formula & space group & system & functional & remark & result & experimental value \\
\hline
Cs$_{2}$Sr$_{2}$PAs & P4mm & -1.5% (001) biaxial strain & DFT-r2SCAN & - & energy relative to the unstrained structure 2.198 meV per atom; average in-plane stress (tensile positive) -0.546 GPa & - \\
RhCo3Ag2 & Amm2 & - & DFT-r2SCAN & - & unit cell dimension a 4.393 angstrom; cell length b 7.965 angstrom; length of lattice vector c 4.702 angstrom; ρ$_{calc}$ 10.00 g/cm³; ⟨d$_{NN}$⟩ 2.561 angstrom & - \\
MgHg$_{2}$ZnSe$_{4}$ & R3m & - & SCAN0 & - & calculated minimum vertical band gap 1.718 eV & - \\
CaZr$_{2}$Mo & P4/mmm & - & PET-OMat-S (machine-learned potential) & - & min. optical phonon freq. at Γ (imag. as negative) 71.97 cm-1 & - \\
MgTl$_{2}$CdF$_{6}$ & P4/mmm & - & PET-MAD-S 1.6 (machine-learned potential) & - & VRH shear modulus G 27.99 GPa; Hill Young's modulus E$_{H}$ 74.24 GPa; elastic stiffness coefficient c$_{11}$ 126.2 GPa; elastic stiffness coefficient c$_{12}$ 45.72 GPa; elastic stiffness coefficient c$_{13}$ 44.30 GPa; elastic stiffness coefficient c$_{33}$ 120.2 GPa & - \\
La$_{4}$Ga$_{2}$O & I4/mmm & - & DFT-PBEsol & - & volume per atom 26.5 Å^3/atom & - \\
Ca2Ni2O5 & P4/mmm & - & DFT-PBEsol & - & elastic stiffness coefficient c$_{33}$ 195.7 GPa; elastic stiffness coefficient c$_{44}$ 26.02 GPa; Poisson's ratio (Voigt–Reuss–Hill average) 0.366; longitudinal acoustic velocity (polycrystalline average) 6.750 km/s; v$_{t}$ (polycrystal) 3.106 km/s; θ$_{D}$ from elastic constants 469.0 K & - \\
alpha-N & Pa$\bar{3}$ & P = 2 GPa & DD-PBE0 & - & calculated energy gap 13.40 eV & N2 (Pa-3): optical gap 8.5 eV (film, 6 K, VUV absorption) \\
FeCoPd$_{4}$Ni$_{10}$ & C2/m & - & HSE12s & - & magnetic moment 0.98 μ_B/atom & - \\
Ti$_{2}$Ta$_{2}$Cr$_{2}$C$_{3}$ & C2/m & - & DFT-PBEsol & - & calculated energy gap 0.00 eV & - \\
D022 VPt$_{3}$ & I4/mmm & -3% [001] uniaxial strain, lateral dimensions fixed & TM & - & magnetic moment 0.13 μ_B/atom & unstrained VPt3 (I4/mmm): saturation moment per atom 0.025 μB (4.2 K, high-field magnetization to 150 kOe) \\
NbWZr2S8 & P3m1 & at 1.5 GPa & HSE06+D3(BJ) & - & calculated energy gap 0.00 eV & - \\
ordered PbSe$_{0.5}$Te$_{0.5}$ & Pmn2$_{1}$ & - & DFT-PBEsol & doubtful: it includes the strain energy of another functional's geometry & formation energy -0.42 eV per atom & - \\
Ta$_{7}$W & C2/m & - & DFT-r2SCAN & - & minimum first-shell distance around W 2.785 angstrom; distance from W to its farthest first-shell neighbor 2.825 angstrom & - \\
SrRuO3 & P63/mmc & - & SevenNet-l3i5 (machine-learned potential) & without LO-TO splitting & highest Γ-point phonon frequency 652 cm-1 & - \\
Co11Si5 & Pm-3m & - & DFT-r2SCAN & - & elastic stiffness coefficient c$_{44}$ 147.2 GPa; largest atomic spin magnetic moment 1.759 μB; Poisson's ratio (Voigt–Reuss–Hill average) 0.309; longitudinal acoustic velocity (polycrystalline average) 6.659 km/s; v$_{t}$ (polycrystal) 3.503 km/s; θ$_{D}$ from elastic constants 531.6 K & - \\